Computed values

When a neutral lanthanum vacancy (10-fold site) in La4B2N5 (space group C2/m) (33-atom host supercell) is calculated with GGA-PBEsol, the mean outward displacement of first-shell atoms from the defect site is 0.185 angstrom and the largest displacement magnitude among host-lattice atoms is 0.290 angstrom.
We ran GW (G0W0@r2SCAN) on nickel incorporated on the nitrogen sublattice in pyrite-type GeN2 (site fraction 1/16) and found that its computed largest eigenvalue gap in the neighborhood of the Fermi level is 1.237 eV and its computed HOMO-LUMO energy gap ΔE_HL is 1.237 eV.
We ran r²SCAN on Rh substituting for Ru in NaLa2RuO6 (space group P21/c) (1 in 4) (remark: not the ground state; doubtful) and found that its net spin magnetic moment per cell is 7 μ_B and its largest local magnetic moment (spin contribution) is 1.761 μ_B.
We ran HSEsol on a neutral hafnium vacancy (next to 6 S) in Sn3Hf2S4Se6 (space group P3m1) (45-atom host supercell) and found that its computed largest eigenvalue gap in the neighborhood of the Fermi level is 0.259 eV and its computed HOMO-LUMO energy gap ΔE_HL is 0.259 eV.
When molybdenum incorporated on the silicon sublattice (site 1 of 3) in BaSi2 (barium disilicide) (space group Pnma) (site fraction 1/16) is calculated with PBEsol+SOC, the largest local magnetic moment (spin contribution) is 1.086 μ_B and the largest orbital moment magnitude on any atom is 0.006 μ_B.
When a neutral H interstitial in Sc6In2N (space group Fm-3m) (36-atom cell) is calculated with r²SCAN, the density of states within about 0.4 eV of the Fermi energy is 0.892 states/eV per atom.
We ran rVV10 on MoTaSe2Te2 (space group P3m1) and found that its density of states within about 0.4 eV of the Fermi energy is 0.498 states/eV per atom and its near-E_F spin polarization is -1.39 %.
When carbon incorporated on the zinc sublattice in ilmenite-type zinc metastannate (site fraction 1/8) is calculated with HSE, the computed largest eigenvalue gap in the neighborhood of the Fermi level is 1.760 eV and the computed HOMO-LUMO energy gap ΔE_HL is 1.545 eV. Experiment gives undoped ZnSnO3 (R-3) an optical gap of 3.7 eV (at an unstated temperature, by optical absorption).